DFT results

formula; symmetry; system; method; remark; calculated bandgap energy [eV]; experiment
vacancy-ordered double perovskite K2PtBr6; -; at 2 GPa; DFT (PBEsol); -; 0.78; -
ordered GeS0.25Se0.75; Pm, no. 6; -; vdW-DF-cx; -; 0.66; GeS0.25Se0.75 (alloy, Pnma): band gap = 1.27 eV (nanostructure, diffuse reflectance)
In2AlAs3; Pm, no. 6; +2.4% uniaxial strain along [100]; WC; doubtful: the gap is so narrow that the bands may be crossed or inverted; 0.04; -
cubic SrTiO3; Pm-3m; -; TPSS; -; 1.89; band gap = 3.1 eV (perovskite, indirect)